Relaxed structures from a DFT study of Sn on Bi's site in Bi2Te3 (R-3m)

They can include metastable forms and reference structures, such as a clean host or a free molecule. Learned potentials proposed many of the starting structures, and made any amorphous part.

A periodic cell (Bi19SnTe30, charge -1), relaxed in r2SCAN+rVV10:
50
Lattice="-10.9873 3.8061 0 -2.1975 6.3435 -10.4599 -2.1975 -8.8809 -10.4599" pbc="T T T"
Bi -13.191 -0.026 -18.871
Bi -8.775 0.019 -18.866
Te -11.003 -1.313 -17.131
Te -6.61 -1.308 -17.125
Te -13.206 2.484 -17.129
Te -13.16 -2.482 -14.267
Te -8.768 -2.479 -14.267
Te -4.367 -2.481 -14.27
Te -10.948 1.329 -14.269
Te -6.565 1.318 -14.274
Te -13.163 5.126 -14.256
Bi -10.985 -3.774 -12.525
Bi -6.577 -3.785 -12.521
Bi -13.155 0.041 -12.527
Bi -8.755 0.019 -12.499
Bi -4.388 0.021 -12.52
Bi -11.016 3.801 -12.491
Bi -6.591 3.834 -12.529
Bi -13.193 7.64 -12.531
Te -13.183 -5.07 -10.467
Te -8.786 -5.072 -10.462
Te -4.38 -5.076 -10.499
Te -10.986 -1.261 -10.471
Te -6.594 -1.266 -10.48
Te -2.21 -1.265 -10.467
Te -8.791 2.542 -10.461
Te -4.398 2.535 -10.463
Te -10.995 6.345 -10.462
Te -6.596 6.342 -10.466
Bi -2.197 -6.333 -8.396
Bi -8.771 -2.573 -8.399
Sn -4.397 -2.546 -8.399
Bi -11.019 1.238 -8.389
Bi -6.587 1.221 -8.39
Bi -2.236 1.223 -8.383
Bi -8.803 5.055 -8.411
Bi -4.401 5.06 -8.411
Te -6.592 -3.844 -6.676
Te -2.237 -3.85 -6.662
Te -8.818 -0.057 -6.656
Te -11.025 3.747 -6.653
Te -6.615 3.757 -6.673
Te -2.224 3.756 -6.662
Te -4.428 -0.052 -6.635
Te -6.582 -1.227 -3.806
Te -2.177 -1.222 -3.816
Te -8.768 2.593 -3.808
Te -4.374 2.591 -3.803
Bi -6.598 1.269 -2.069
Bi -2.197 1.325 -2.033

A periodic cell (Bi19SnTe30, charge +1), relaxed in r2SCAN+rVV10:
50
Lattice="-10.9873 3.8061 0 -2.1975 6.3435 -10.4599 -2.1975 -8.8809 -10.4599" pbc="T T T"
Bi -13.181 -0.006 -18.851
Bi -8.784 -0.007 -18.86
Te -10.988 -1.297 -17.122
Te -6.608 -1.315 -17.107
Te -13.193 2.501 -17.111
Te -13.162 -2.502 -14.277
Te -8.762 -2.493 -14.268
Te -4.369 -2.492 -14.301
Te -10.975 1.314 -14.265
Te -6.582 1.328 -14.26
Te -8.805 5.119 -14.258
Te -13.192 5.14 -14.243
Bi -10.981 -3.792 -12.521
Bi -6.594 -3.753 -12.523
Bi -13.179 0.013 -12.545
Bi -8.812 0.035 -12.53
Bi -4.409 0.011 -12.519
Bi -11.013 3.833 -12.502
Bi -6.607 3.837 -12.514
Bi -13.181 7.628 -12.488
Te -2.209 -8.861 -10.456
Te -8.79 -5.065 -10.465
Te -10.983 -1.259 -10.463
Te -8.787 2.536 -10.454
Te -4.412 2.531 -10.466
Te -4.391 -4.951 -10.391
Te -6.55 -1.316 -10.45
Te -2.229 -1.28 -10.445
Te -10.991 6.341 -10.442
Te -6.578 6.351 -10.449
Bi -2.187 -6.362 -8.391
Sn -4.402 -2.603 -8.426
Bi -8.781 -2.547 -8.416
Bi -2.188 1.218 -8.41
Bi -11 1.261 -8.403
Bi -6.614 1.259 -8.387
Bi -8.777 5.07 -8.398
Bi -4.387 5.058 -8.394
Te -6.548 -3.815 -6.723
Te -2.278 -3.802 -6.719
Te -4.421 -0.161 -6.724
Te -2.212 3.743 -6.659
Te -10.991 3.775 -6.655
Te -8.823 -0.046 -6.649
Te -6.605 3.757 -6.64
Te -2.167 -1.223 -3.795
Te -8.775 2.575 -3.797
Te -4.369 2.56 -3.844
Bi -6.584 1.295 -2.078
Bi -2.188 1.266 -2.101

A periodic cell (Bi19SnTe30, atomic moments summing to 0.6 μB), relaxed in r2SCAN+rVV10:
50
Lattice="-10.9873 3.8061 0 -2.1975 6.3435 -10.4599 -2.1975 -8.8809 -10.4599" pbc="T T T"
Bi -13.185 -0.018 -18.865
Bi -8.781 0.005 -18.862
Te -10.997 -1.304 -17.127
Te -6.612 -1.313 -17.115
Te -13.198 2.494 -17.124
Te -13.164 -2.486 -14.269
Te -8.768 -2.487 -14.269
Te -4.367 -2.488 -14.284
Te -10.959 1.318 -14.262
Te -6.573 1.322 -14.265
Te -13.179 5.131 -14.251
Te -8.795 5.119 -14.262
Bi -10.985 -3.783 -12.525
Bi -6.587 -3.769 -12.524
Bi -13.166 0.027 -12.531
Bi -8.777 0.023 -12.508
Bi -4.401 0.014 -12.519
Bi -11.013 3.81 -12.497
Bi -6.598 3.841 -12.528
Bi -13.192 7.635 -12.517
Te -2.203 -8.869 -10.462
Te -8.79 -5.069 -10.465
Te -4.393 -5.026 -10.454
Te -10.984 -1.262 -10.467
Te -6.572 -1.289 -10.466
Te -2.216 -1.27 -10.457
Te -8.788 2.539 -10.456
Te -4.405 2.535 -10.463
Te -10.992 6.347 -10.45
Te -6.589 6.347 -10.46
Bi -2.191 -6.353 -8.394
Bi -8.77 -2.558 -8.408
Sn -4.392 -2.579 -8.404
Bi -6.6 1.241 -8.395
Bi -2.21 1.222 -8.4
Bi -11.005 1.252 -8.398
Bi -8.792 5.063 -8.406
Bi -4.395 5.057 -8.404
Te -6.569 -3.832 -6.698
Te -2.25 -3.831 -6.69
Te -8.819 -0.05 -6.654
Te -4.426 -0.103 -6.677
Te -2.22 3.75 -6.661
Te -11.005 3.763 -6.654
Te -6.612 3.755 -6.658
Te -2.172 -1.214 -3.801
Te -8.774 2.584 -3.806
Te -4.372 2.577 -3.821
Bi -6.595 1.283 -2.072
Bi -2.192 1.311 -2.052

A periodic cell (Bi19SnTe30, charge +1), relaxed in r2SCAN+rVV10 with forces of up to 0.16 eV/Å left:
50
Lattice="-10.9873 3.8061 0 -2.1975 6.3435 -10.4599 -2.1975 -8.8809 -10.4599" pbc="T T T"
Bi -13.175 -0.005 -18.871
Bi -8.786 -0.03 -18.871
Te -10.985 -1.29 -17.126
Te -6.592 -1.304 -17.119
Te -13.185 2.519 -17.129
Te -13.141 -2.495 -14.279
Te -8.746 -2.481 -14.276
Te -4.357 -2.481 -14.296
Te -10.964 1.321 -14.269
Te -6.56 1.348 -14.275
Te -13.177 5.148 -14.264
Bi -10.964 -3.782 -12.521
Bi -6.585 -3.739 -12.523
Bi -13.166 0.029 -12.548
Bi -8.782 0.037 -12.531
Bi -4.386 0.027 -12.522
Bi -11.011 3.838 -12.506
Bi -6.584 3.854 -12.546
Bi -13.157 7.634 -12.505
Te -8.774 -5.057 -10.47
Te -13.172 -5.04 -10.462
Te -6.54 -1.292 -10.459
Te -2.206 -1.259 -10.484
Te -10.964 -1.248 -10.476
Te -8.763 2.557 -10.475
Te -4.394 2.551 -10.478
Te -10.97 6.356 -10.458
Te -6.553 6.375 -10.458
Te -4.383 -4.89 -10.362
Bi -2.173 1.225 -8.456
Bi -2.177 -6.366 -8.421
Bi -8.786 -2.533 -8.441
Bi -10.993 1.286 -8.444
Bi -6.6 1.264 -8.427
Bi -8.753 5.078 -8.413
Bi -4.375 5.056 -8.406
Sn -4.431 -2.657 -8.322
Te -6.569 -3.817 -6.692
Te -2.262 -3.791 -6.704
Te -4.411 -0.169 -6.748
Te -8.815 -0.022 -6.682
Te -2.197 3.746 -6.677
Te -10.972 3.791 -6.684
Te -6.586 3.762 -6.656
Te -6.589 -1.202 -3.805
Te -2.142 -1.181 -3.809
Te -8.758 2.585 -3.805
Te -4.348 2.574 -3.842
Bi -6.564 1.309 -2.08
Bi -2.167 1.29 -2.099

A periodic cell (Bi37SnTe57, charge +1), relaxed in r2SCAN+rVV10 with forces of up to 0.10 eV/Å left:
95
Lattice="-4.3949 10.1496 -10.4599 -15.3822 3.8061 0 -4.3949 12.687 10.4599" pbc="T T T"
Te -19.775 13.961 -10.449
Bi -17.586 12.673 -8.429
Bi -13.198 12.668 -8.432
Bi -8.796 12.671 -8.422
Te -4.395 7.605 -6.732
Te -15.377 11.4 -6.734
Te -10.985 11.406 -6.729
Te -6.588 11.403 -6.726
Te -17.568 15.214 -6.733
Te -13.178 15.213 -6.733
Te -8.788 15.205 -6.728
Te -10.982 6.355 -3.721
Te -6.587 6.354 -3.718
Te -17.578 10.154 -3.725
Te -13.171 10.155 -3.721
Te -8.784 10.162 -3.72
Te -4.391 10.162 -3.738
Te -15.379 13.964 -3.728
Te -10.971 13.958 -3.706
Te -6.595 13.971 -3.723
Te -17.574 17.77 -3.722
Te -13.166 17.779 -3.742
Te -8.78 17.77 -3.707
Bi -13.169 5.086 -2.021
Bi -8.78 5.086 -2.018
Bi -4.384 5.079 -2.025
Bi -15.359 8.893 -2.026
Bi -10.969 8.88 -2.018
Bi -6.582 8.894 -2.036
Bi -17.563 12.688 -2.049
Bi -13.176 12.691 -2.018
Bi -8.773 12.696 -2.02
Bi -19.776 16.512 -2.047
Bi -15.378 16.499 -2.022
Bi -10.968 16.515 -2.018
Bi -6.573 16.506 -2.008
Bi -17.575 20.316 -2.027
Bi -13.165 20.316 -2.014
Bi -8.771 20.313 -2.01
Te -10.983 3.808 0.007
Te -6.586 3.819 0.014
Te -2.195 3.826 0.016
Te -13.181 7.617 0.006
Te -8.776 7.616 0.007
Te -15.384 11.412 -0.004
Te -10.978 11.42 0.007
Te -6.522 11.381 0.04
Te -17.626 15.195 0.03
Te -13.192 15.216 0.008
Te -8.79 15.214 0.015
Te -19.775 19.025 0.004
Te -15.402 19.031 0.009
Te -10.99 19.028 0.01
Te -21.975 22.837 0.006
Te -17.576 22.833 0.007
Te -13.191 22.836 0.009
Te -4.388 7.722 0.067
Sn -4.399 10.117 1.941
Bi -15.39 6.33 2.036
Bi -10.998 6.334 2.022
Bi -6.606 6.311 2.027
Bi -17.588 10.123 2.031
Bi -13.201 10.144 2.024
Bi -8.818 10.153 2.012
Bi -15.379 13.954 2.027
Bi -11.009 13.95 2.041
Bi -6.619 13.95 2.022
Bi -17.576 17.76 2.029
Bi -13.194 17.755 2.035
Bi -8.8 17.754 2.036
Bi -19.789 21.55 2.026
Bi -15.392 21.557 2.042
Bi -11 21.559 2.033
Te -6.481 8.941 3.635
Te -17.699 12.746 3.625
Te -19.788 16.326 3.61
Te -15.381 8.879 3.734
Te -10.982 8.878 3.72
Te -13.2 12.675 3.737
Te -8.8 12.685 3.729
Te -15.381 16.481 3.731
Te -10.993 16.493 3.733
Te -6.586 16.476 3.734
Te -17.589 20.28 3.737
Te -13.184 20.283 3.734
Te -15.401 11.441 6.737
Te -10.979 11.436 6.745
Te -17.583 15.236 6.749
Te -13.183 15.236 6.745
Te -19.777 19.024 6.735
Te -6.598 11.452 6.761
Te -8.789 15.261 6.758
Bi -15.371 13.972 8.442
Bi -10.986 13.961 8.45
Bi -6.569 13.974 8.461

A periodic cell (Bi37SnTe57, atomic moments summing to 0.6 μB), relaxed in r2SCAN+rVV10:
95
Lattice="-4.3949 10.1496 -10.4599 -15.3822 3.8061 0 -4.3949 12.687 10.4599" pbc="T T T"
Te -4.395 10.152 -10.455
Bi -17.589 12.676 -8.431
Bi -13.193 12.677 -8.434
Bi -8.799 12.677 -8.428
Te -4.395 7.6 -6.734
Te -15.378 11.406 -6.736
Te -10.987 11.409 -6.733
Te -6.591 11.407 -6.731
Te -17.573 15.215 -6.735
Te -13.174 15.217 -6.741
Te -8.787 15.215 -6.729
Te -10.984 6.355 -3.722
Te -6.586 6.353 -3.721
Te -17.578 10.155 -3.725
Te -13.177 10.159 -3.725
Te -8.785 10.163 -3.724
Te -4.39 10.161 -3.731
Te -15.377 13.967 -3.727
Te -10.977 13.965 -3.714
Te -6.593 13.97 -3.726
Te -17.575 17.774 -3.722
Te -13.177 17.775 -3.738
Te -8.786 17.77 -3.714
Bi -13.172 5.085 -2.025
Bi -8.775 5.085 -2.026
Bi -4.381 5.107 -2.004
Bi -15.365 8.889 -2.03
Bi -10.969 8.89 -2.025
Bi -6.574 8.895 -2.028
Bi -17.563 12.692 -2.036
Bi -13.166 12.699 -2.027
Bi -8.756 12.685 -2.005
Bi -19.77 16.505 -2.035
Bi -15.389 16.491 -2.009
Bi -10.979 16.501 -2.025
Bi -6.579 16.502 -2.02
Bi -17.569 20.313 -2.028
Bi -13.173 20.303 -2.022
Bi -8.779 20.309 -2.019
Te -10.985 3.806 0.002
Te -6.589 3.811 0.005
Te -2.195 3.815 0.009
Te -13.183 7.613 0
Te -8.781 7.612 0
Te -4.389 7.659 0.016
Te -15.381 11.415 -0.004
Te -10.98 11.416 0.003
Te -6.56 11.4 0.006
Te -17.599 15.21 0.006
Te -13.186 15.219 0.006
Te -8.789 15.22 0.007
Te -19.775 19.027 0.003
Te -15.391 19.034 0.006
Te -10.988 19.029 0.008
Te -21.975 22.836 0.004
Te -17.576 22.834 0.004
Te -13.187 22.836 0.006
Bi -15.391 6.335 2.031
Bi -10.992 6.335 2.025
Bi -6.591 6.34 2.027
Bi -17.593 10.147 2.029
Bi -13.194 10.139 2.024
Bi -8.787 10.144 2.021
Sn -4.396 10.131 2.011
Bi -15.401 13.941 2.032
Bi -11.002 13.943 2.032
Bi -6.601 13.928 2.027
Bi -17.597 17.741 2.034
Bi -13.2 17.749 2.029
Bi -8.8 17.745 2.032
Bi -19.789 21.554 2.027
Bi -15.397 21.555 2.034
Bi -11 21.556 2.03
Te -15.383 8.876 3.725
Te -10.978 8.876 3.717
Te -6.531 8.906 3.687
Te -17.643 12.712 3.681
Te -13.191 12.671 3.726
Te -8.792 12.674 3.73
Te -19.782 16.401 3.679
Te -15.385 16.477 3.73
Te -10.993 16.482 3.728
Te -6.587 16.471 3.725
Te -17.588 20.281 3.728
Te -13.186 20.283 3.728
Te -15.39 11.435 6.736
Te -10.98 11.431 6.74
Te -17.579 15.234 6.744
Te -13.182 15.232 6.74
Te -8.79 15.252 6.748
Te -19.777 19.03 6.732
Te -6.595 11.439 6.751
Bi -15.369 13.966 8.439
Bi -10.971 13.968 8.438
Bi -6.584 13.975 8.443

A periodic cell (Bi37SnTe57, charge -1), relaxed in r2SCAN+rVV10:
95
Lattice="-4.3949 10.1496 -10.4599 -15.3822 3.8061 0 -4.3949 12.687 10.4599" pbc="T T T"
Te -4.397 10.146 -10.455
Bi -17.585 12.683 -8.418
Bi -13.184 12.692 -8.415
Bi -8.793 12.691 -8.421
Te -4.4 7.606 -6.7
Te -15.384 11.419 -6.699
Te -10.989 11.423 -6.701
Te -6.597 11.421 -6.7
Te -17.581 15.226 -6.703
Te -13.181 15.232 -6.702
Te -8.792 15.234 -6.697
Te -10.984 6.34 -3.756
Te -6.588 6.338 -3.757
Te -17.574 10.149 -3.755
Te -13.184 10.149 -3.757
Te -4.39 10.15 -3.757
Te -8.787 10.15 -3.757
Te -15.379 13.96 -3.756
Te -10.983 13.957 -3.758
Te -6.589 13.956 -3.754
Te -17.575 17.763 -3.751
Te -13.185 17.758 -3.752
Te -8.787 17.76 -3.757
Bi -13.185 5.074 -2.039
Bi -8.78 5.076 -2.039
Bi -4.388 5.115 -2.006
Bi -15.381 8.881 -2.038
Bi -10.98 8.887 -2.041
Bi -6.58 8.886 -2.034
Bi -17.57 12.695 -2.033
Bi -13.167 12.695 -2.044
Bi -8.757 12.672 -2.006
Bi -19.769 16.49 -2.03
Bi -15.401 16.479 -2.009
Bi -10.997 16.48 -2.042
Bi -6.597 16.49 -2.039
Bi -17.579 20.297 -2.034
Bi -13.192 20.279 -2.039
Bi -8.799 20.296 -2.041
Te -10.989 3.803 0.002
Te -6.594 3.805 0.001
Te -2.198 3.805 0.002
Te -13.186 7.609 0
Te -8.788 7.61 -0.003
Te -4.394 7.606 -0.021
Te -15.382 11.42 0.001
Te -10.987 11.413 -0.002
Te -6.598 11.417 -0.021
Te -17.574 15.224 -0.016
Te -13.183 15.221 0.004
Te -8.791 15.22 0.005
Te -19.781 19.025 0.011
Te -15.382 19.03 0.01
Te -10.987 19.029 0.009
Te -21.976 22.833 0.006
Te -17.581 22.834 0.01
Te -13.186 22.835 0.007
Bi -15.388 6.346 2.042
Bi -10.981 6.342 2.044
Bi -13.182 10.145 2.043
Bi -10.992 13.94 2.041
Bi -13.201 17.748 2.04
Bi -8.794 17.744 2.044
Bi -19.783 21.561 2.047
Bi -15.395 21.557 2.045
Bi -10.995 21.56 2.042
Bi -6.58 6.382 2.057
Bi -8.753 10.135 2.06
Sn -4.397 10.145 2.05
Bi -17.588 10.184 2.056
Bi -15.426 13.935 2.058
Bi -6.576 13.919 2.061
Bi -17.616 17.725 2.061
Te -15.386 8.884 3.757
Te -10.985 8.879 3.757
Te -6.581 8.886 3.77
Te -17.595 12.69 3.772
Te -13.191 12.681 3.758
Te -8.79 12.674 3.767
Te -19.782 16.473 3.773
Te -15.393 16.482 3.766
Te -10.993 16.481 3.76
Te -6.597 16.481 3.761
Te -17.588 20.291 3.761
Te -13.192 20.293 3.763
Te -15.378 11.412 6.708
Te -10.988 11.411 6.711
Te -6.593 11.412 6.706
Te -17.578 15.218 6.705
Te -13.182 15.217 6.708
Te -8.789 15.22 6.706
Te -19.776 19.03 6.705
Bi -15.381 13.951 8.424
Bi -10.973 13.965 8.424
Bi -6.602 13.964 8.419

A periodic cell (Bi19SnTe30, net moment 1 μB), relaxed in HSE06:
50
Lattice="-10.9873 3.8061 0 -2.1975 6.3435 -10.4599 -2.1975 -8.8809 -10.4599" pbc="T T T"
Bi -13.184 -0.019 -18.875
Bi -8.779 0.004 -18.872
Te -10.994 -1.297 -17.155
Te -13.193 2.501 -17.154
Te -6.608 -1.306 -17.143
Te -4.372 -2.495 -14.253
Te -13.166 -2.494 -14.241
Te -8.77 -2.492 -14.241
Te -10.963 1.311 -14.234
Te -6.576 1.315 -14.237
Te -13.182 5.122 -14.223
Te -8.798 5.114 -14.234
Bi -10.985 -3.784 -12.517
Bi -6.59 -3.769 -12.515
Bi -13.167 0.026 -12.523
Bi -8.779 0.024 -12.499
Bi -4.402 0.015 -12.51
Bi -11.014 3.81 -12.489
Bi -6.601 3.841 -12.518
Bi -13.193 7.634 -12.508
Te -2.203 -8.869 -10.462
Te -8.791 -5.069 -10.464
Te -4.393 -5.024 -10.453
Te -10.983 -1.264 -10.467
Te -6.571 -1.288 -10.467
Te -2.216 -1.27 -10.457
Te -8.789 2.539 -10.455
Te -4.406 2.537 -10.463
Te -10.992 6.345 -10.451
Te -6.588 6.347 -10.461
Bi -2.19 -6.352 -8.402
Bi -8.767 -2.558 -8.418
Sn -4.391 -2.579 -8.412
Bi -6.598 1.24 -8.405
Bi -2.209 1.223 -8.408
Bi -11.004 1.251 -8.408
Bi -8.79 5.062 -8.415
Bi -4.395 5.057 -8.412
Te -6.566 -3.826 -6.727
Te -2.248 -3.823 -6.718
Te -4.422 -0.096 -6.705
Te -8.815 -0.044 -6.682
Te -11 3.77 -6.685
Te -6.609 3.76 -6.686
Te -2.218 3.758 -6.689
Te -2.177 -1.221 -3.77
Te -8.778 2.577 -3.779
Te -4.376 2.57 -3.792
Bi -6.597 1.284 -2.063
Bi -2.193 1.312 -2.042

A periodic cell (Bi19SnTe30, charge -1), relaxed in HSE06:
50
Lattice="-10.9873 3.8061 0 -2.1975 6.3435 -10.4599 -2.1975 -8.8809 -10.4599" pbc="T T T"
Bi -13.19 -0.027 -18.88
Bi -8.773 0.018 -18.876
Te -11 -1.306 -17.16
Te -6.607 -1.301 -17.153
Te -13.201 2.492 -17.16
Te -13.162 -2.49 -14.239
Te -8.77 -2.484 -14.238
Te -4.372 -2.488 -14.239
Te -10.952 1.322 -14.241
Te -6.569 1.312 -14.245
Te -13.165 5.118 -14.228
Te -8.782 5.112 -14.237
Bi -10.985 -3.774 -12.517
Bi -6.58 -3.785 -12.512
Bi -13.156 0.041 -12.518
Bi -8.757 0.02 -12.49
Bi -4.39 0.022 -12.511
Bi -11.016 3.801 -12.483
Bi -6.594 3.834 -12.519
Bi -13.194 7.639 -12.522
Te -13.183 -5.07 -10.467
Te -8.787 -5.073 -10.461
Te -4.38 -5.074 -10.499
Te -10.986 -1.263 -10.472
Te -6.593 -1.266 -10.481
Te -2.21 -1.265 -10.467
Te -8.792 2.541 -10.46
Te -4.398 2.537 -10.462
Te -10.995 6.343 -10.462
Te -6.594 6.342 -10.468
Bi -2.197 -6.332 -8.404
Bi -8.768 -2.573 -8.409
Sn -4.397 -2.546 -8.407
Bi -11.018 1.237 -8.399
Bi -6.585 1.22 -8.4
Bi -2.235 1.224 -8.392
Bi -8.801 5.055 -8.421
Bi -4.4 5.06 -8.419
Te -6.589 -3.838 -6.705
Te -2.235 -3.841 -6.69
Te -8.814 -0.05 -6.685
Te -4.424 -0.045 -6.662
Te -11.021 3.754 -6.684
Te -6.613 3.762 -6.701
Te -2.222 3.765 -6.69
Te -2.181 -1.23 -3.785
Te -8.771 2.586 -3.78
Te -4.378 2.584 -3.775
Bi -6.6 1.27 -2.06
Bi -2.198 1.326 -2.023

A periodic cell (Bi19SnTe30, charge +1), relaxed in HSE06 with forces of up to 0.10 eV/Å left:
50
Lattice="-10.9873 3.8061 0 -2.1975 6.3435 -10.4599 -2.1975 -8.8809 -10.4599" pbc="T T T"
Bi -13.184 -0.011 -18.864
Bi -8.786 -0.023 -18.871
Te -10.988 -1.29 -17.15
Te -6.605 -1.315 -17.137
Te -13.19 2.501 -17.14
Te -4.374 -2.489 -14.26
Te -13.162 -2.509 -14.245
Te -8.764 -2.497 -14.236
Te -10.969 1.31 -14.225
Te -6.585 1.325 -14.228
Te -13.189 5.135 -14.215
Te -8.803 5.112 -14.22
Bi -10.98 -3.794 -12.507
Bi -6.598 -3.752 -12.514
Bi -13.18 0.009 -12.542
Bi -8.811 0.031 -12.519
Bi -4.409 0.02 -12.509
Bi -11.011 3.839 -12.493
Bi -6.603 3.832 -12.498
Bi -13.185 7.628 -12.476
Te -2.204 -8.861 -10.453
Te -8.789 -5.068 -10.462
Te -10.984 -1.26 -10.463
Te -8.788 2.538 -10.455
Te -4.412 2.532 -10.461
Te -6.579 6.352 -10.451
Te -4.387 -4.926 -10.368
Te -6.535 -1.32 -10.435
Te -2.24 -1.286 -10.434
Te -10.991 6.336 -10.446
Sn -4.403 -2.608 -8.456
Bi -2.183 -6.377 -8.405
Bi -8.79 -2.545 -8.429
Bi -2.183 1.234 -8.417
Bi -10.992 1.262 -8.415
Bi -6.62 1.271 -8.402
Bi -8.774 5.069 -8.407
Bi -4.387 5.056 -8.407
Te -6.527 -3.796 -6.778
Te -2.296 -3.792 -6.775
Te -4.431 -0.194 -6.784
Te -8.82 -0.041 -6.68
Te -10.99 3.778 -6.688
Te -6.603 3.758 -6.671
Te -2.213 3.751 -6.684
Te -2.174 -1.21 -3.757
Te -8.782 2.57 -3.764
Te -4.368 2.554 -3.805
Bi -6.584 1.3 -2.067
Bi -2.187 1.27 -2.087

A periodic cell (Bi19SnTe30, net moment 1 μB), relaxed in DD-RSH-CAM:
50
Lattice="-10.9873 3.8061 0 -2.1975 6.3435 -10.4599 -2.1975 -8.8809 -10.4599" pbc="T T T"
Bi -13.185 -0.018 -18.865
Bi -8.781 0.005 -18.862
Te -10.997 -1.304 -17.127
Te -6.612 -1.313 -17.115
Te -13.198 2.494 -17.124
Te -13.164 -2.486 -14.269
Te -8.768 -2.487 -14.269
Te -4.367 -2.488 -14.284
Te -10.959 1.318 -14.262
Te -6.573 1.322 -14.265
Te -13.179 5.131 -14.251
Te -8.795 5.119 -14.262
Bi -10.985 -3.783 -12.525
Bi -6.587 -3.769 -12.524
Bi -13.166 0.027 -12.531
Bi -8.777 0.023 -12.508
Bi -4.401 0.014 -12.519
Bi -11.013 3.81 -12.497
Bi -6.598 3.841 -12.528
Bi -13.192 7.635 -12.517
Te -2.203 -8.869 -10.462
Te -8.79 -5.069 -10.465
Te -4.393 -5.026 -10.454
Te -10.984 -1.262 -10.467
Te -6.572 -1.289 -10.466
Te -2.216 -1.27 -10.457
Te -8.788 2.539 -10.456
Te -4.405 2.535 -10.463
Te -10.992 6.347 -10.45
Te -6.589 6.347 -10.46
Bi -2.191 -6.353 -8.394
Bi -8.77 -2.558 -8.408
Sn -4.392 -2.579 -8.404
Bi -6.6 1.241 -8.395
Bi -2.21 1.222 -8.4
Bi -11.005 1.252 -8.398
Bi -8.792 5.063 -8.406
Bi -4.395 5.057 -8.404
Te -6.569 -3.832 -6.698
Te -2.25 -3.831 -6.69
Te -8.819 -0.05 -6.654
Te -4.426 -0.103 -6.677
Te -2.22 3.75 -6.661
Te -11.005 3.763 -6.654
Te -6.612 3.755 -6.658
Te -2.172 -1.214 -3.801
Te -8.774 2.584 -3.806
Te -4.372 2.577 -3.821
Bi -6.595 1.283 -2.072
Bi -2.192 1.311 -2.052

A periodic cell (Bi19SnTe30, charge -1), relaxed in DD-RSH-CAM:
50
Lattice="-10.9873 3.8061 0 -2.1975 6.3435 -10.4599 -2.1975 -8.8809 -10.4599" pbc="T T T"
Bi -13.191 -0.026 -18.871
Bi -8.775 0.019 -18.866
Te -11.003 -1.313 -17.131
Te -6.61 -1.308 -17.125
Te -13.206 2.484 -17.129
Te -13.16 -2.482 -14.267
Te -8.768 -2.479 -14.267
Te -4.367 -2.481 -14.27
Te -10.948 1.329 -14.269
Te -6.565 1.318 -14.274
Te -13.163 5.126 -14.256
Bi -10.985 -3.774 -12.525
Bi -6.577 -3.785 -12.521
Bi -13.155 0.041 -12.527
Bi -8.755 0.019 -12.499
Bi -4.388 0.021 -12.52
Bi -11.016 3.801 -12.491
Bi -6.591 3.834 -12.529
Bi -13.193 7.64 -12.531
Te -13.183 -5.07 -10.467
Te -8.786 -5.072 -10.462
Te -4.38 -5.076 -10.499
Te -10.986 -1.261 -10.471
Te -6.594 -1.266 -10.48
Te -2.21 -1.265 -10.467
Te -8.791 2.542 -10.461
Te -4.398 2.535 -10.463
Te -10.995 6.345 -10.462
Te -6.596 6.342 -10.466
Bi -2.197 -6.333 -8.396
Bi -8.771 -2.573 -8.399
Sn -4.397 -2.546 -8.399
Bi -11.019 1.238 -8.389
Bi -6.587 1.221 -8.39
Bi -2.236 1.223 -8.383
Bi -8.803 5.055 -8.411
Bi -4.401 5.06 -8.411
Te -6.592 -3.844 -6.676
Te -2.237 -3.85 -6.662
Te -8.818 -0.057 -6.656
Te -11.025 3.747 -6.653
Te -6.615 3.757 -6.673
Te -2.224 3.756 -6.662
Te -4.428 -0.052 -6.635
Te -6.582 -1.227 -3.806
Te -2.177 -1.222 -3.816
Te -8.768 2.593 -3.808
Te -4.374 2.591 -3.803
Bi -6.598 1.269 -2.069
Bi -2.197 1.325 -2.033

A periodic cell (Bi19SnTe30, charge +1), relaxed in DD-RSH-CAM:
50
Lattice="-10.9873 3.8061 0 -2.1975 6.3435 -10.4599 -2.1975 -8.8809 -10.4599" pbc="T T T"
Bi -13.183 -0.01 -18.852
Bi -8.786 -0.016 -18.86
Te -10.988 -1.294 -17.122
Te -6.608 -1.316 -17.108
Te -13.191 2.5 -17.114
Te -13.16 -2.506 -14.275
Te -8.761 -2.493 -14.265
Te -4.373 -2.49 -14.292
Te -10.972 1.313 -14.257
Te -6.583 1.328 -14.258
Te -8.802 5.117 -14.254
Te -13.19 5.138 -14.243
Bi -13.179 0.008 -12.551
Bi -10.98 -3.793 -12.519
Bi -6.597 -3.754 -12.524
Bi -8.812 0.034 -12.531
Bi -4.41 0.018 -12.52
Bi -11.008 3.838 -12.505
Bi -6.604 3.834 -12.513
Bi -13.183 7.627 -12.488
Te -2.205 -8.861 -10.455
Te -8.79 -5.068 -10.462
Te -10.984 -1.26 -10.464
Te -8.787 2.537 -10.454
Te -4.412 2.532 -10.463
Te -6.577 6.351 -10.451
Te -4.39 -4.938 -10.377
Te -6.541 -1.318 -10.441
Te -2.234 -1.283 -10.439
Te -10.991 6.337 -10.445
Bi -2.185 -6.37 -8.393
Sn -4.403 -2.605 -8.439
Bi -8.785 -2.546 -8.417
Bi -2.186 1.228 -8.405
Bi -10.996 1.261 -8.402
Bi -6.617 1.267 -8.389
Bi -8.775 5.07 -8.397
Bi -4.389 5.057 -8.396
Te -6.537 -3.806 -6.738
Te -2.29 -3.796 -6.735
Te -4.431 -0.181 -6.74
Te -8.82 -0.044 -6.651
Te -2.215 3.748 -6.656
Te -10.99 3.775 -6.658
Te -6.605 3.755 -6.642
Te -2.171 -1.213 -3.788
Te -8.779 2.573 -3.793
Te -4.365 2.556 -3.839
Bi -6.583 1.298 -2.078
Bi -2.186 1.27 -2.099
